Simulation summary

Within MACE-MPA-0 (machine-learned potential), In$_3$Sc$_3$B$_2$N$_8$ [No. 156] is found to have an enthalpy of formation of -0.4 eV/atom.
rock-salt ScP [No. 225] was studied in r²SCAN, where its enthalpy of formation equals -1.7 eV/atom. As measured, it has a formation enthalpy of -343 kJ/mol (298 K, Knudsen effusion at 1767-2209 K).
Within PET-OMAD-S (machine-learned potential), In$_3$AlAs$_3$Sb [No. 25] is found to have an enthalpy of formation of -0.2 eV/atom.
Within GGA-PBEsol, Sr$_2$ZrRuO$_6$ [No. 87] is found to have an enthalpy of formation of -2.7 eV/atom.
CuPt-ordered GaAs$_{0.5}$Sb$_{0.5}$ [No. 160] was studied in r²SCAN (remark: doubtful: it includes the strain energy of another functional's geometry), where its enthalpy of formation equals -0.3 eV/atom.
YP [No. 225] was studied in AM05, where its enthalpy of formation equals -1.7 eV/atom. When it is measured, the formation enthalpy is -73.7 kcal/mol (NaCl type).
Within GGA-PBEsol, spinel Lu$_2$CdSe$_4$ is found to have an enthalpy of formation of -1.5 eV/atom.
Within PET-OMat-S (machine-learned potential), WCo6 [I4/mmm] is found to have an enthalpy of formation of 0.1 eV/atom.
Within GGA-PBEsol, Nb3VC2N2 [Cm] is found to have an enthalpy of formation of -0.8 eV/atom.
Within GGA-PBEsol, WGa$_2$B$_2$ [No. 44] is found to have an enthalpy of formation of 0.2 eV/atom.
BaSrZrTiO$_6$ [No. 84] was studied in SevenNet-0+D3(BJ) (machine-learned potential), where its enthalpy of formation equals -3.3 eV/atom.
BaRu2P2 [I4/mmm] was studied in revPBE, where its enthalpy of formation equals -1.0 eV/atom.
Within GGA-PBEsol, MgZnSeTe [No. 160] is found to have an enthalpy of formation of -0.6 eV/atom.
Cu3CSe [Amm2] was studied in PET-OMat-S (machine-learned potential), where its enthalpy of formation equals 0.5 eV/atom.
Within PET-OMat-S (machine-learned potential), Cd$_2$ZnSeTe$_2$ [No. 44] is found to have an enthalpy of formation of -0.5 eV/atom.
Zr$_3$Sn$_3$N$_8$ [No. 166] was studied in BLYP, where its enthalpy of formation equals -0.5 eV/atom.
IrAg$_2$NiAl$_4$ [No. 25] was studied in GGA-PBEsol, where its enthalpy of formation equals -0.4 eV/atom.
Within MACE-MPA-0 (machine-learned potential), ordered Sn$_{0.2}$Ge$_{0.8}$ [No. 160] is found to have an enthalpy of formation of 0.0 eV/atom.
Ga$_5$N$_4$As [No. 119] was studied in PET-MAD-S 1.6 (machine-learned potential), where its enthalpy of formation equals -0.5 eV/atom.
TaSbO$_5$ [No. 38] was studied in LDA (remark: doubtful: it includes the strain energy of another functional's geometry), where its enthalpy of formation equals -2.3 eV/atom.
Within LDA, WO$_3$ [No. 221] is found to have an enthalpy of formation of -2.5 eV/atom. Measurements on it find a formation enthalpy of -843 kJ/mol, or -2.18 eV/atom (ReO3 type).
Within SevenNet-l3i5 (machine-learned potential), fluorite HfH2 [Fm-3m] is found to have an enthalpy of formation of -0.5 eV/atom. In the lab, HfH2 (I4/mmm) shows a formation enthalpy of -142 kJ/mol (H2 reaction calorimetry at 334 K).
Within PET-OMat-S+D3(BJ) (machine-learned potential), Al$_8$Te$_2$Se$_3$S$_3$ [No. 8] is found to have an enthalpy of formation of -0.6 eV/atom.
LiCo$_6$B$_4$ [No. 187] was studied in WC (remark: doubtful: it includes the strain energy of another functional's geometry), where its enthalpy of formation equals -0.2 eV/atom.